Computed values

compound & space group & system & theory & remark & result & measured \\
\hline
Pb3Hg5Te8 & P3m1 & - & PET-OMAD-S (machine-learned potential) & without LO-TO splitting & highest Γ-point phonon frequency 135 cm-1 & - \\
Cd3PtGa3Ge2 & P-62m, No. 189 & - & PBEsol & doubtful & mean density of states in a window of roughly ±0.2 eV centred on E_F 0.439 states/eV per atom & - \\
TiSnPtS6 & P-31c & - & MS-PBEl & doubtful: it includes the strain energy of another functional's geometry & formation energy -0.6 eV atom⁻¹ & - \\
C5H2BrI2N & P21/c, No. 14 & - & DD-PBE0+SOC & - & theoretical min. direct gap 4.451 eV & - \\
CsK3S2 & Ibam & - & MACE-MPA-0 (machine-learned potential) & - & shear modulus (VRH average) 8.87 GPa; Hill Young's modulus E_H 22.51 GPa; max. Γ phonon freq. (computed cell) 178.9 cm-1; total-energy difference E − E(ordered P-4m2) -9.657 meV/atom; Poisson's ratio (Voigt–Reuss–Hill average) 0.268; longitudinal sound speed in the polycrystalline material 3.488 km/s & - \\
Sr2InBi5 & I4/mmm & started as Fmmm & HSE06 & - & atomic volume 31 Å^3/atom & - \\
BaCa4Bi2O2 & Pmm2, No. 25 & - & PBEsol & without LO-TO splitting & highest Γ-point phonon frequency 421 cm-1 & - \\
InAl5SbAs5 & P3m1, No. 156 & - & TASK & - & 50th-percentile optical transition energy 5.485 eV & - \\
ordered Zn0.5Hg0.5S0.25Se0.75 & P3m1, No. 156 & +2.4% biaxial strain in the (0001) plane & PBEsol+U & - & atomic volume 25 Å^3/atom & - \\
C2H4N2S2 & P21/c, No. 14 & - & DD-r2SCANH & - & theoretical min. direct gap 4.164 eV & - \\
alpha-beryllia & - & - & MS1 & - & hole effective mass (harmonic mean over directions) 1.007 m0 & - \\
SrNiSe3 & P63mc & - & PET-MAD-S 1.6 (machine-learned potential) & - & elastic stiffness coefficient c11 74.13 GPa; elastic stiffness coefficient c12 50.28 GPa; elastic stiffness coefficient c13 20.07 GPa; elastic stiffness coefficient c33 38.42 GPa; elastic stiffness coefficient c44 -13.90 GPa & - \\
NaRa2ReO6 & Fm-3m, No. 225 & - & PBEsol & - & Poisson's ratio (Voigt–Reuss–Hill average) 0.270; longitudinal sound speed in the polycrystalline material 4.247 km/s; polycrystalline shear wave velocity 2.385 km/s; elastic Debye temperature θ_D 322.2 K & - \\
stannite Cu2HgSnSe4 & - & -2% biaxial strain in the (001) plane & AM05 & - & atomic volume 25 Å^3/atom & unstrained Cu2HgSnSe4 (I-42m): volume = 24.25 Å³/atom (diffraction) \\
ordered Cs0.5Rb1.5PdH4 & P-4, No. 81 & at 2 GPa & HSE06 & - & atomic volume 20 Å^3/atom & - \\
Pd7Ge2Si2 & P3m1, No. 156 & - & r2SCAN & - & formation energy -0.4 eV atom⁻¹ & - \\